Tl$_2$MnSnSe$_4$ (I$\bar{4}$2m) (in the unit cell of Tl$_2$MnSnTe$_4$) was studied in PBEsol+U, where its maximum atom-resolved spin moment equals 4.571 μB.

Within HSE06, TlFeB$_2$O$_6$ (R$\bar{3}$) (remark: not the ground state) is found to have a maximum atom-resolved spin moment of 4.239 μB.

Within r2SCAN+rVV10, CaLa$_2$VO$_6$ (R$\bar{3}$) is found to have a maximum atom-resolved spin moment of 0.925 μB.

Within HISS, KNdSe$_2$ (R$\bar{3}$m) is found to have a maximum atom-resolved spin moment of 2.997 μB.

Within r2SCAN, AlCoF6 (R-3) is found to have a maximum atom-resolved spin moment of 3.229 μB.

caesium hexafluoroosmate(V) (CsOsF$_6$) (R$\bar{3}$) (uniaxially strained by +3% along [1$\bar{1}$00], zero transverse strain) was studied in PBEsol, where its maximum atom-resolved spin moment equals 1.587 μB.

Within r2SCAN, Ba2IrNiO6 (Fm-3m) (+1% biaxial strain in the (001) plane) is found to have a maximum atom-resolved spin moment of 1.759 μB and a ΔE vs. the undeformed cell of 1.767 meV atom⁻¹.

Within r2SCAN+rVV10, MgMn2Hg2Te5 (Imm2) (on the lattice of MgCd2Hg2Te5) is found to have a maximum atom-resolved spin moment of 4.618 μB.

When C2MnN2S2 (C2/m) is measured, the ordered moment is 4.02 μB (for Mn, 1.5 K, neutron powder diffraction). Within rVV10, C2MnN2S2 (P-1) is found to have a maximum atom-resolved spin moment of 3.931 μB.

CaInVF6 (P312) (-2.25% uniaxial strain along [0001]) was studied in PBEsol+SOC, where its maximum atom-resolved spin moment equals 1.855 μB and its highest atom-resolved orbital moment m$_L$ in absolute value equals 0.317 μB.

CaOsO$_4$ (I4$_1$/a) was studied in PBEsol+SOC, where its maximum atom-resolved spin moment equals 0.965 μB and its highest atom-resolved orbital moment m$_L$ in absolute value equals 0.151 μB.

Within r2SCAN+D3(BJ)-ATM, Rb$_4$RuO$_4$ (C2/m) (shear strain of +2.25% between the [100] and [010] directions) is found to have a maximum atom-resolved spin moment of 1.125 μB, a ΔE vs. the undeformed cell of 0.289 meV atom⁻¹ and a σ$_{shear}$ of 0.197 GPa.

Within rVV10, Cu$_2$SnSiO$_6$ (Pmm2) (in the unit cell of Cu$_2$SnGeO$_6$) is found to have a maximum atom-resolved spin moment of 0.624 μB.

Within v2-sregTM, CsVS$_2$ (C2/c) is found to have a maximum atom-resolved spin moment of 0.001 μB.

Measurements on unstrained FeC2N2S2 (C2/m) find an ordered moment of 4.95 μB (for Fe, 10 K, neutron powder diffraction). FeC$_2$N$_2$S$_2$ (C2/m) (uniaxial [100] strain of -1.5%) was studied in r2SCAN (remark: not the ground state), where its maximum atom-resolved spin moment equals 3.384 μB.

When unstrained Ba2MnTeO6 (Fm-3m) is measured, the ordered moment is 4.34 μB (for Mn, 2.1 K, neutron powder diffraction). Ba$_2$MnTeO$_6$ (Fm$\bar{3}$m) ((001) plane strained biaxially by +1.5%, remaining dimensions unchanged) was studied in r2SCAN (remark: not the ground state), where its maximum atom-resolved spin moment equals 4.365 μB and its average in-plane normal stress (+ tensile, − compressive) equals 3.925 GPa.

Within HSE06, LaMnSbO$_6$ (P312) ((10$\bar{1}$0) plane strained biaxially by -3%, remaining dimensions unchanged) is found to have a maximum atom-resolved spin moment of 2.699 μB, a ΔE vs. the undeformed cell of 26.71 meV atom⁻¹ and an average in-plane normal stress (+ tensile, − compressive) of -11.55 GPa.

CoNi$_3$F$_4$Br$_4$ (Cm) was studied in HISS (remark: not the ground state), where its maximum atom-resolved spin moment equals 2.689 μB.

RuCd$_2$ (P4/mmm) was studied in LDA, where its maximum atom-resolved spin moment equals 0.000 μB.

Within r2SCAN+rVV10, VTe2 (P-6m2) is found to have a maximum atom-resolved spin moment of 1.262 μB.

Mn$_3$Ge$_4$S$_3$Se$_4$ (R3m) was studied in HSE06 (remark: not the ground state), where its maximum atom-resolved spin moment equals 4.622 μB.

MoGaO$_4$ (I4$_1$md) was studied in r2SCAN, where its maximum atom-resolved spin moment equals 0.612 μB.

manganese(II) tantalate (MnTa$_2$O$_6$) (C2/m) (in the unit cell of MnV$_2$O$_6$) was studied in r2SCAN50, where its maximum atom-resolved spin moment equals 4.640 μB.

Within PBEsol, MnGa2S4 (I-4) (+1.5% biaxial strain in the (001) plane) is found to have a maximum atom-resolved spin moment of 4.121 μB, a ΔE vs. the undeformed cell of 1.427 meV atom⁻¹ and an average in-plane normal stress (+ tensile, − compressive) of 0.714 GPa.